Simulation summary

At the PBE+D3(BJ) level, a nanosheet of Ge$_{2}$P$_{2}$Te (2L, θ = 180°, P aligned over a deeper P atom) shows a computed band-gap energy of 0.00 eV.
According to revPBE, TiTaSi$_{4}$ (F222) has a DOS near E$_{F}$ (about ±0.4 eV) of 0.286 states/eV per atom.
According to PW91, HfSnO$_{4}$ (P2$_{1}$/c) has a hole effective mass (harmonic mean over directions) of 1.764 mₑ.
According to GGA-PBEsol, H2Cd2O2BrCl (P3m1) (2 + 2 superlattice) has an E$_{f}$ of -1.11 eV atom⁻¹.
At the SCAN level, InAlSb2 (P3m1) shows an average volume per atom of 31.6 Å3/atom.
At the WC level, MnRuO3 (R3c) shows a magnetic moment of 0.60 μB per atom.
According to MACE-MPA-0 (machine-learned potential), FeCoB2 (Pmn21) has a G$_{H}$ of 156.3 GPa and a Young's modulus (Voigt–Reuss–Hill average) of 390.8 GPa.
According to RPBE+D3, a nanosheet of bismuth telluride (2L, θ = 180°, Te atop Bi) (remark: doubtful) has an ionisation energy of 4.92 eV.
At the LDA level, HgZnS2 (R3m) shows an E$_{f}$ of -0.56 eV atom⁻¹.
According to GGA-PBEsol, zinc-blende gallium arsenide has an empirical Vickers hardness estimate of 6.353 GPa, an aggregate compressional wave velocity V$_{P}$ of 4.897 km s⁻¹, a transverse elastic wave velocity in the polycrystal of 2.848 km s⁻¹ and an elastic-constant Debye temperature T$_{D}$ of 330.1 K. In experiments on GaAs (F-43m), the microindentation hardness is 7.5 GPa, the longitudinal speed of sound is 5.24 km/s, the transverse speed of sound is 3.35 km/s (single crystal, 300 K, piezoelectrically active shear mode) and the Debye temperature is 345 K (calorimetric, low-temperature T^3 limit of the heat capacity).
At the LDA level, a sheet of MoSe2 (two layers, turned 180°, Se over Mo) shows a computed band-gap energy of 1.06 eV.
According to GGA-PBE, Al$_{2}$SbAs (P-4m2) ((1,1) superlattice) (remark: doubtful) has an average electronic part of the relative permittivity of 11.35 and a static refractive index n(0) averaged over directions of 3.369.
At the r²SCAN level, PbMgSe$_{2}$ (P6$_{3}$mc) shows a crystal density of 5.045 g/cm^3, a ⟨d$_{NN}$⟩ of 2.665 Å, a lattice parameter a of 4.266 Å, a c lattice constant of 16.26 Å and a mean separation ⟨d⟩ between lead and its 4 closest neighbors of 2.970 Å.
According to GGA-PBE, HfZr (P-6m2) ((1,1) superlattice) has an average volume per atom of 22.9 Å3/atom.
According to r²SCAN, TiMoSiGe (P-6m2) ((4,4) superlattice) has a crystal density of 6.587 g/cm^3, a ⟨d$_{NN}$⟩ of 2.592 Å, a lattice parameter a of 3.012 Å, a c lattice constant of 31.39 Å, a mean separation ⟨d⟩ between germanium and its 12 closest neighbors of 2.835 Å and a mean separation ⟨d⟩ between silicon and its 12 closest neighbors of 2.798 Å.
At the GGA-PBE level, Hg$_{4}$Se$_{2}$TeS (P3m1) ((2,2) superlattice) shows an average volume per atom of 31.3 Å3/atom.